{"compound": "Rb2Cd2OSe2", "space_group": "C2/m", "system": "P substituting for Se, 1 in 8", "method": "PBEsol", "remark": "doubtful", "substitutional energy [eV]": 2.41}
{"compound": "Hf₄ZrC₂N₃", "space_group": "C2/m, monoclinic", "method": "r2SCAN", "density of states N(E) averaged over approximately EF ± 0.2 eV [states/eV per atom]": 0.224}
{"compound": "SrCa₅Ir₂O₁₂", "space_group": "P1, triclinic", "method": "MACE-MPA-0 (machine-learned potential)", "Hill shear modulus [GPa]": 35.43, "Hill-averaged Young's modulus [GPa]": 94.28, "highest Γ-point phonon frequency of the simulation cell [cm⁻¹]": 641.1, "Hill-averaged Poisson ratio": 0.331, "polycrystalline longitudinal elastic wave velocity vl [km/s]": 5.334, "aggregate shear-wave velocity VS [km/s]": 2.684}
{"compound": "LaPdSn", "space_group": "Pnma, orthorhombic", "system": "(001) surface, 11.9 Å thick", "method": "optB88-vdW", "work function φ [eV]": 2.73}
{"compound": "YMoN₃", "space_group": "P2₁/m, monoclinic", "method": "PBEsol", "remark": "doubtful", "hole effective mass (harmonic mean over directions) [m0]": 0.718}
{"compound": "LaYAuZn", "space_group": "P4mm, tetragonal", "method": "PBEsol", "atomic volume [Å^3/atom]": 23.7}
{"compound": "gray arsenic", "method": "LDA", "atomic volume [Å^3/atom]": 20.5, "observed": "volume = 21.30 Å³/atom (4 K, diffraction)"}
{"compound": "Pt₁₃Ag₃", "space_group": "P6̄m2, hexagonal", "system": "Ir_Pt defect (next to 2 Ag and 10 Pt), sublattice concentration 1/26", "method": "PBEsol", "substitutional energy [eV]": 0.47}